Calculated properties

1. ordered Mg₀.₅Cd₀.₅Se in Cm, (010) facet, 10.6 Å film: HISS+SOC calculated smallest valence-to-conduction band gap at the same k-point 3.135 eV
2. Al2WO6 in P-31m, (11-20) surface, 9.5 Å film: sX-LDA calculated smallest valence-to-conduction band gap at the same k-point 3.748 eV
3. MgPb₂S₂Se in P3m1: r²SCAN+rVV10 calculated smallest valence-to-conduction band gap at the same k-point 1.059 eV
4. Ge₅Si₄C in R3m, (112̄0) facet, 7.6 Å film: HISS calculated smallest valence-to-conduction band gap at the same k-point 0.429 eV
5. cesium lead oxide (Cs₂PbO₂) in P1̄: r2SCAN meta-GGA calculated smallest valence-to-conduction band gap at the same k-point 2.147 eV
6. 2H delafossite AgAlO₂, (101̄0) facet, 12.5 Å film: HISS calculated smallest valence-to-conduction band gap at the same k-point 4.146 eV
7. zirconium sulfide (ZrS₂) in Fd3̄m, (001) facet, 12.9 Å film: HISS calculated smallest valence-to-conduction band gap at the same k-point 1.745 eV
8. AuSbS₂ in P1̄, (100) facet, 10.7 Å film: r2SCAN meta-GGA calculated smallest valence-to-conduction band gap at the same k-point 1.738 eV
9. TlCO2H, (001) film, about 9 Å thick, with Se for the outermost O: DFT (PBEsol) calculated smallest valence-to-conduction band gap at the same k-point 2.122 eV
10. Hf2VN3 in P-3m1, (10-10) surface, 10.8 Å film: HSE12+SOC (remark: doubtful) calculated smallest valence-to-conduction band gap at the same k-point 0.533 eV
11. SiTe2 in P21/c: r²SCAN+rVV10 calculated smallest valence-to-conduction band gap at the same k-point 1.453 eV
12. ordered Mg₀.₂₅Cd₀.₇₅S₀.₅Te₀.₅ in Cm: HSE06 hybrid DFT calculated smallest valence-to-conduction band gap at the same k-point 1.718 eV
13. Tl₂SeCl₂Br₄ in I4/m, (101) facet, 5.8 Å film: HSE06 hybrid DFT calculated smallest valence-to-conduction band gap at the same k-point 3.076 eV
14. sodium lead sulfide (Na₂Pb₂S₃) in C2/m: HSE06 hybrid DFT calculated smallest valence-to-conduction band gap at the same k-point 2.135 eV
15. Mg2SeTe in R3m: DFT (PBEsol) calculated smallest valence-to-conduction band gap at the same k-point 1.666 eV
16. cesium indium bromide (CsInBr₃) in Fm3̄m, (110) facet, 16.1 Å film: HSE06 hybrid DFT calculated smallest valence-to-conduction band gap at the same k-point 1.994 eV
17. GaAlNAs in Pmn21, (100) surface, 6.9 Å film: HSE06 hybrid DFT calculated smallest valence-to-conduction band gap at the same k-point 2.299 eV
18. strontium gallium silicide (SrGa₂Si₂) in P3̄m1, (112̄0) facet, 4.2 Å film: HSE06 hybrid DFT calculated smallest valence-to-conduction band gap at the same k-point 1.153 eV
19. yttrium sulfide (YS₂) in P2₁/c, (001) facet, 3.9 Å film: HSE06 hybrid DFT calculated smallest valence-to-conduction band gap at the same k-point 3.680 eV
20. BiAs₃Se₆ in P2₁/m: HISS calculated smallest valence-to-conduction band gap at the same k-point 1.448 eV, harmonic average of the effective mass of holes over crystal directions 0.531 mₑ
21. pyrite-type PbO₂, (110) facet, 5.7 Å film: HSE06 hybrid DFT calculated smallest valence-to-conduction band gap at the same k-point 0.955 eV
22. Cd₂ZnSSe₂ in Cmc2₁, (110) facet, 6.2 Å film: HSE06 hybrid DFT calculated smallest valence-to-conduction band gap at the same k-point 2.582 eV
23. Ba2AuO2Br in R-3m, (11-20) surface, 6.4 Å film: r²SCAN+D4 calculated smallest valence-to-conduction band gap at the same k-point 2.097 eV
24. Cs2CaSe2 in Ibam: r2SCAN meta-GGA calculated smallest valence-to-conduction band gap at the same k-point 3.091 eV
25. wurtsalt ZnZrN₂ in P3m1, (112̄0) facet, 9.8 Å film: HISS calculated smallest valence-to-conduction band gap at the same k-point 3.741 eV
26. SrAlSiH, (112̄0)-oriented film, about 8 Å thick, with F for the outermost H: HSE06 hybrid DFT calculated smallest valence-to-conduction band gap at the same k-point 1.531 eV
27. CuCd2InSe4 in Cm, (010) surface, 4.2 Å film: HISS calculated smallest valence-to-conduction band gap at the same k-point 2.641 eV; vs lab value: bulk CuCd2InSe4 (alloy, F-43m): band gap = 1.05 eV
28. In₅NP₂As₂ in Cm, (010) facet, 4.1 Å film: HSE06 hybrid DFT calculated smallest valence-to-conduction band gap at the same k-point 2.405 eV
29. ordered PbS₀.₂Se₀.₄Te₀.₄ in C2/m, (010) facet, 8.8 Å film: WC calculated smallest valence-to-conduction band gap at the same k-point 1.127 eV
30. Pb₃Sn₂Se₂Te₃ in C2/m: HSE12 calculated smallest valence-to-conduction band gap at the same k-point 0.622 eV
31. La4N2O3 in C2/m: HSE06 hybrid DFT calculated smallest valence-to-conduction band gap at the same k-point 2.833 eV
32. tetragonal BaWO₄: DFT (PBEsol) calculated smallest valence-to-conduction band gap at the same k-point 4.785 eV